First-principles data

LiZnI3 (Cmc21) was studied in HSE06+D3, where its volume per atom equals 31 Å^3/atom. SrMg8Hg3Se12 (P1) was studied in HSEsol, where its volume per atom equals 27 Å^3/atom. Rb2Pt(CN)4 (rubidium tetracyanoplatinate) (Imma) was studied in r²SCAN+rVV10, where its volume per atom equals 20 Å^3/atom. Experiment gives it a volume of 21.08 Å³/atom (diffraction). Ta5Sb4 (I4/m) was studied in r²SCAN+rVV10, where its volume per atom equals 21 Å^3/atom. Experimentally, Ta5Sb4 (I4/m) has a volume of 20.62 Å³/atom (293 K, diffraction). Within DFT-HSE06, Ba3Nb4O12 (P4/mmm) is found to have a volume per atom of 14 Å^3/atom. Lu7Y8WO20(O2)6 (P1) was studied in DFT-r2SCAN, where its volume per atom equals 12 Å^3/atom. Zr2MoO4(PO4)2 (zirconium molybdate phosphate) (Pbcn) was studied in DFT-HSE06, where its volume per atom equals 16 Å^3/atom. Within DFT-r2SCAN, ErLu2Fe9 (R-3m) is found to have a volume per atom of 15 Å^3/atom. Zr4ZnGa3 (Pmm2) was studied in DFT-r2SCAN, where its volume per atom equals 19 Å^3/atom. AgSbTeO6 (P-31c) was studied in DFT-r2SCAN, where its volume per atom equals 14 Å^3/atom. Within DFT-r2SCAN, ErRhSn (P-62m) (non-spin-polarized) is found to have a volume per atom of 20 Å^3/atom. Experiment gives ErRhSn (P-62m) a volume of 20.32 Å³/atom (diffraction). Within DFT-r2SCAN, CoPt7 (Fm-3m) is found to have a volume per atom of 15 Å^3/atom. La2RhAu (P21/m) was studied in DFT-r2SCAN, where its volume per atom equals 26 Å^3/atom. Within DFT-r2SCAN, ScHf5N4 (C2/m) is found to have a volume per atom of 14 Å^3/atom. Sc11Ga20ReO48 (F222) was studied in DFT-r2SCAN, where its volume per atom equals 11 Å^3/atom. Within DFT-r2SCAN, PtSnO4 (P2/m) is found to have a volume per atom of 11 Å^3/atom. Within DFT-HSE06, BaGa2SiS6 (P1) is found to have a volume per atom of 23 Å^3/atom. Cu2MgGeTe4 (I-42m) was studied in r²SCAN+rVV10, where its volume per atom equals 28 Å^3/atom. LiCe3Se4 (Pm-3m) was studied in r²SCAN+rVV10, where its volume per atom equals 26 Å^3/atom. Within r²SCAN+rVV10, Cu2SiS3 (Imm2) is found to have a volume per atom of 17 Å^3/atom. FeTi2O2(PO4)2 (P21/c) was studied in r²SCAN+U, where its volume per atom equals 12 Å^3/atom. Within DFT-r2SCAN, Fe15RuP64 (C2) is found to have a volume per atom of 14 Å^3/atom. HfRh2Au (P4/mmm) was studied in DFT-r2SCAN, where its volume per atom equals 16 Å^3/atom. Within DFT-r2SCAN, V2AlN (P63/mmc) is found to have a volume per atom of 12 Å^3/atom.